Computed values

ZrHf5C6 (C2/m)
functional: DFT (PBE)
computed VBM–CBM gap: 0.00 eV

GeSc3SbSe7 (P3m1)
functional: r2SCAN meta-GGA
computed VBM–CBM gap: 1.07 eV

ZrSiO4 (I41/amd), +0.75% (001) biaxial strain
functional: HSE06@PBE
computed VBM–CBM gap: 6.83 eV
observed: unstrained ZrSiO4 (body-centred tetragonal, I41/amd): band gap = 6.5 eV (approximate experimental value)

Pb2SnTiO6 (P4mm)
functional: r2SCAN0
computed VBM–CBM gap: 3.92 eV

CaCd5O6 (P-62m)
functional: HSE06@PBE
computed VBM–CBM gap: 1.40 eV

AlF3 (Pm-3m), +1.5% uniaxial strain along [001]
functional: HSE06@PBE
computed VBM–CBM gap: 9.87 eV
observed: unstrained AlF3 (R-3c): band gap = 11.0 eV (approximate value)

La2ScAlO6 (P4/mmm), at 1.5 GPa
functional: DFT (PBE)
computed VBM–CBM gap: 2.93 eV

Ge2SeTe (Cm)
functional: DFT-LDA
computed VBM–CBM gap: 0.36 eV

ZrGeTe (P4/nmm)
functional: DFT (PBE)
computed VBM–CBM gap: 0.00 eV
observed: band gap = 0 eV (tetragonal ZrSiS-type (PbFCl-type), metallic, no gap)

CsMn2P2 (I4/mmm)
functional: SCAN
computed VBM–CBM gap: 0.00 eV

CsRbMg2Br6 (P-6m2), on the lattice of CsRbMg2Cl6
functional: HSE06@PBE
computed VBM–CBM gap: 5.40 eV

CdSnO3 (R32), -0.8% (11-20) biaxial strain
functional: DFT (PBE)
computed VBM–CBM gap: 0.54 eV
observed: unstrained CdSnO3 (perovskite): band gap = 3.0 eV

Ti2NbMoN4 (P3m1), ε_[1-100] = +0.5%, uniaxial
functional: TPSS
computed VBM–CBM gap: 0.00 eV

MnCoB2 (Pmn21)
functional: WC
computed VBM–CBM gap: 0.00 eV

cubic perovskite PbSnO3 (Pm-3m), at 6 GPa
functional: DFT (PBE)
computed VBM–CBM gap: 1.97 eV
observed: PbSnO3 (Fd-3m) at ambient pressure: band gap = 2.8 eV (powder, UV-vis diffuse reflectance)

SnGeTiSiO8 (I-4m2), P = 10 GPa
functional: DFT (PBEsol)
computed VBM–CBM gap: 1.78 eV